With GGA-PBE, we obtain for MgTiSe₃ (R3̄) a V/N of 22.6 Å³/atom. With GGA-PBE, we obtain for Ti₂RuMo (P4/mmm) a V/N of 15.3 Å³/atom. Measurements on unstrained ReO3 (Pm-3m) find a volume of 13.02 Å³/atom (diffraction). Calculations on cubic ReO₃ (-1% biaxial strain parallel to (111)) with GGA-PBEsol yield a V/N of 13.0 Å³/atom. Measurements on Cr (Im-3m) find a volume of 11.99 Å³/atom (diffraction). With PET-OMAD-S (machine-learned potential), we obtain for bcc Cr a V/N of 11.1 Å³/atom.